DFT results

* TiO2 (Fd-3m): CHGNet 0.3.0+D3(BJ) (machine-learned potential) average volume per atom 25 Å3/atom [experimental value: TiO2 (P42/mnm): volume 10.39 Å³/atom (300 K, diffraction)]
* LiCoF4 (#14): r²SCAN (remark: not the ground state) net magnetic moment μ 0.7 μB per atom
* BaSrFeBiSe6 (#216): GGA-PBE net magnetic moment μ 0.3 μB per atom
* HfSi5N8 (#6): GFN1-xTB (tight binding) hole conductivity effective mass (directional harmonic mean) 2.447 m₀, polycrystalline shear modulus in the Voigt-Reuss-Hill approximation 54.59 GPa, Young's modulus E in the Hill approximation 147.3 GPa, isotropic Poisson ratio (VRH) 0.349, longitudinal wave speed cL in a polycrystal 7.450 km s⁻¹